When Mn2GeMoO7 (Cm) (-3% biaxial strain parallel to (001), zero out-of-plane strain) is calculated with PBE+U, the maximum atom-resolved spin moment is 4.516 μ_B. When NiAs-type molybdenum mononitride (+2% [1-100] uniaxial strain) is calculated with rSCAN, the mean density of states in a window of roughly ±0.2 eV centred on E_F is 0.445 states/eV per atom and the mean Fermi velocity ⟨v_F⟩ is 7.189 10⁵ m/s. We ran PET-OMat-S (machine-learned potential) on YSc2N3 (C2/m) and found that its ΔH_f is -1.86 eV/atom. We ran PBE on Hf3CoNiSi3 (Amm2) (biaxial ε_∥ = +1.6%, (001) plane) and found that its longest Hf bond length in the first coordination shell is 3.508 angstrom and its perpendicular strain ε_⊥ along the (001) normal is -1.841 %. When Ge3Ga2Te6 (R3m) (biaxial ε_∥ = +2%, (0001) plane) is calculated with rev-vdW-DF2, the mean density of states in a window of roughly ±0.4 eV centred on E_F is 0.345 states/eV per atom, the total energy per atom referenced to zero strain is 5.186 meV per atom and the average of the two in-plane principal stresses (tension taken as positive) is 1.522 GPa. We ran LDA on SnMoS4 (P-6m2) (-1% biaxial strain in the (0001) plane) and found that its lowest zone-center optical phonon frequency (negative if imaginary) is 38.80 cm^-1. We ran MACE-MPA-0 (machine-learned potential) on Ba2ZrTiO6 (P4/mmm) (biaxial ε_∥ = -2.25%, (001) plane) and found that its mean atomic volume is 13.8 A^3/atom. We ran PET-OMat-S (machine-learned potential) on NbRh3 (Pm-3m) and found that its G_VRH is 136.0 GPa, its polycrystalline Young's modulus (Hill) is 343.1 GPa, its C11 is 367.1 GPa, its C12 is 176.3 GPa and its C44 is 172.5 GPa. When InGa2AlSe4 (P3m1) is calculated with PET-MAD-S 1.6+D3(BJ) (machine-learned potential), the ΔH_f is -0.70 eV/atom. When ZrOS (P213) is calculated with HSE06@PBE, the computed bandgap energy is 3.77 eV. We ran PBE on B6P (boron subphosphide) (R-3m) and found that its static relative permittivity is 7.8. When Sr2HfSnO6 (I4/m) is calculated with LDA (remark: doubtful: it includes the strain energy of another functional's geometry), the ΔH_f is -3.25 eV/atom. When AgAlNF (P3m1) is calculated with PBE+D3(BJ), the ΔH_f is -0.19 eV/atom. When Sc3InN4 (Cmmm) is calculated with PET-OMat-S+D3(BJ) (machine-learned potential), the mean atomic volume is 11.6 A^3/atom. We ran LDA on Pb2SiN2Cl2 (C2/m) (at 6 GPa) and found that its computed bandgap energy is 1.98 eV. We ran revPBE on InGa4Sb5 (Cm) (remark: doubtful: it includes the strain energy of another functional's geometry) and found that its ΔH_f is -0.16 eV/atom. When HfSiO4 (hafnium orthosilicate) (P4/mmm) is calculated with r²SCAN, the mean atomic volume is 9.3 A^3/atom. When HfSiO4 (I41/amd) is measured, the volume is 10.73 Å³/atom (diffraction). When Ag5CuSn2 (Pmm2) is calculated with r²SCAN, the mean density of states in a window of roughly ±0.2 eV centred on E_F is 0.276 states/eV per atom. We ran vdW-DF on Ta2TiCN2 (Cm) and found that its mean density of states in a window of roughly ±0.4 eV centred on E_F is 0.416 states/eV per atom. We ran PBEsol on Ta2NbPO10 (Pmm2) and found that its density is 6.726 g/cm3, its average nearest-neighbor distance is 1.802 angstrom, its a is 3.647 angstrom, its b is 7.245 angstrom, its unit-cell parameter c is 6.033 angstrom and its mean distance d_avg of the 5 nearest atoms from the P site is 1.719 angstrom. We ran MS2 on a sheet of Bi2Te3 (bismuth(III) telluride) and found that its IP is 5.48 eV. When PbCd5Se6 (P3m1) is calculated with GLLB-SC, the CBM effective mass is 0.20 m₀. We ran PET-OMat-S (machine-learned potential) on GaAl2H9 (P-3m1) and found that its mean atomic volume is 10.3 A^3/atom. We ran PBE on HfTiVN3 (C2/c) and found that its mean density of states in a window of roughly ±0.4 eV centred on E_F is 0.493 states/eV per atom, its spin polarisation near the Fermi level is 6.97 % and its E − E(Imm2 ordering) is -0.520 meV per atom.